First-principles data

With r²SCAN, we obtain for C1b MnCoSb a volume per atom of 17 Å³ per atom.
Calculations on Ge13Te10S3 (space group R3) with r2SCAN+rVV10 yield a bulk modulus B_0 of 36 GPa.
With r2SCAN+rVV10, we obtain for RbSbS2 (space group C2/c, monoclinic) a density of 3.57 g/cm^3 and an E_coh per atom of 3.30 eV/atom.
Calculations on ZnAl2SnN4 (space group Pc, monoclinic) with r²SCAN yield a density of 5.16 g/cm^3, an energy above the lowest-energy combination of other phases of 0 meV atom⁻¹ and an E_coh per atom of 4.74 eV/atom.
With r²SCAN, we obtain for LiHg2InTe4 (space group I-4, tetragonal) (temperature: 300) a largest principal value of the r2SCAN BTE lattice thermal conductivity tensor at 300 K of 0.74 W/m-K, an average lattice thermal conductivity κ_L at 300 K without isotope scattering (Boltzmann transport equation, r2SCAN) of 0.71 W/m-K, a Γ_4ph/Γ_total of heat-carrying phonons at 300 K (r2SCAN, BTE) of 35.0 %, a Λ_50 at 300 K (phonon BTE, r2SCAN) of 53.1 nm, an a-axis lattice thermal conductivity at 300 K (r2SCAN, phonon BTE) of 0.74 W/m-K and a r2SCAN lattice thermal conductivity κ_L in the b direction at 300 K from the phonon Boltzmann equation of 0.74 W/m-K.
Calculations on SiTe4 (space group P-4, tetragonal) with r2SCAN+rVV10 yield a shear modulus G of 13 GPa and a modulus of elasticity in tension of 31 GPa.
With r2SCAN+rVV10, we obtain for Mg2In4Se3S5 (space group Cm) a bulk modulus B_0 of 70 GPa.
Calculations on NpB4 (space group P4/mbm, tetragonal) (wavelength: 350, thickness: 10) with r²SCAN yield a b* component in CIE L*a*b* color space of 4, a metric chroma (C*) of 4, a solar absorptance α_s (flat surface) of 52 %, a visible light transmittance of a film 10 nm thick of 32 %, a width of the photon-energy interval showing hyperbolic behaviour of 0.00 eV and a difference in %R between polarizations (λ = 350 nm) of 2 points.
With HSE, we obtain for CuMg2AlTe4 (space group I-42m, tetragonal) a volume per atom of 31 Å³ per atom.
Calculations on Ba6Sr4Mg2Ga2OsTa2W3O30 (space group Immm, orthorhombic) with r2SCAN+U yield a volume per atom of 13 Å³ per atom.
Calculations on delafossite LaCuO2 (space group R-3m) (temperature: 300, grain: 50) with HSE yield a component of the lattice thermal conductivity tensor along c at 300 K (DFT-HSE06, BTE) of 25.32 W/m-K.
Calculations on Cu22OTe16 (space group Cm) (wavelength: 633, thickness: 10) with r²SCAN yield a minimum plasma frequency over polarization directions of 1.67 eV, an E_p,mid/E_p,max of the three principal plasma energies of 0.94, a R(633 nm) of 25 %, a quasi-static Q_LSPR (−ε_1/ε_2) at 633 nm of 0.00, a L* of 55 and a CIE a* of 5.
With r2SCAN+rVV10, we obtain for KPo4Te3 (space group Pm-3m, cubic) a volume per atom of 35 Å³ per atom.
With r2SCAN+U, we obtain for FeSn2SbO8 (space group P2, monoclinic) a volume per atom of 11 Å³ per atom.
Calculations on Ba6WO6F6 (space group R-3, rhombohedral) with r²SCAN yield a density of 5.62 g/cm^3, an energy above the lowest-energy combination of other phases of 84 meV atom⁻¹ and an E_coh per atom of 5.68 eV/atom.
Calculations on Ta2W3Si10 (space group C2/m, monoclinic) with r²SCAN yield a density of 9.56 g/cm^3, an energy above the lowest-energy combination of other phases of 32 meV atom⁻¹, an E_coh per atom of 6.11 eV/atom and a Fermi-level density of states of 0.22 per eV per atom.
Calculations on Cd2In6Sn2AsP9 (space group P2, monoclinic) with HSE yield a theoretical E_gap of 1.1 eV.
With r2SCAN+rVV10, we obtain for Zn3Sn2P4Te(131) (space group F222, orthorhombic) (remark: may be polar) a surface formation energy of 0.9 J/m^2.
With r²SCAN, we obtain for Na2Cr3Hf4Si3O24 (space group P1, triclinic) (remark: without LO-TO splitting) a maximum zone-center phonon frequency (no LO-TO splitting) of 1116 cm^-1.
Calculations on Dy9S8F11 (space group Imm2) with r2SCAN+rVV10 yield a bulk modulus B_0 of 121 GPa.
Calculations on Ca7Ge4Cl28 (space group P-1, triclinic) with r2SCAN+rVV10 yield a formation energy of -2.0 eV/atom.
With derived from harmonic phonons (r2SCAN, with PBEsol+U's Born charges), we obtain for Ni2SiO4 (space group Fd-3m) a harmonic vibrational heat capacity per unit volume at 298 K calculated with r2SCAN of 3.1 MJ/(m³·K).
Calculations on Ca2V2O7 (space group Ima2, orthorhombic) with r²SCAN yield a shear modulus G of 59 GPa and a modulus of elasticity in tension of 154 GPa.
Calculations on In2BrCl2 (space group P4/mmm, tetragonal) with r2SCAN+rVV10 yield a volume per atom of 31 Å³ per atom.
Calculations on Zr6RuSi2(20-21) (space group P-62m, hexagonal) with r²SCAN yield a surface formation energy of 1.8 J/m^2.
Calculations on brownmillerite Sr2ScGaO5 with r²SCAN yield a density of 4.82 g/cm^3, an energy above the lowest-energy combination of other phases of -29 meV atom⁻¹ and an E_coh per atom of 5.82 eV/atom.
Calculations on CaNiCo2O6 (space group Cmcm, orthorhombic) with r²SCAN yield a bulk modulus B_0 of 132 GPa.
With r2SCAN+rVV10, we obtain for niningerite (MgS) a bulk modulus B_0 of 82 GPa. As measured, MgS (Fm-3m) has a bulk modulus of 78.9 GPa (powder, high-pressure equation of state).
With HSE, we obtain for Be7SnTe8 (space group P3m1) a theoretical E_gap of 1.0 eV.
Calculations on V3SbO10 (space group Pc) with r2SCAN+rVV10 yield a volume per atom of 14 Å³ per atom.
Calculations on Cs2Au3Br(11-20) (space group P-3m1, trigonal) with r2SCAN+rVV10 yield a surface formation energy of 0.5 J/m^2.
Calculations on Mg3CdS4 (space group Pm-3m) with HSE yield a theoretical E_gap of 1.5 eV.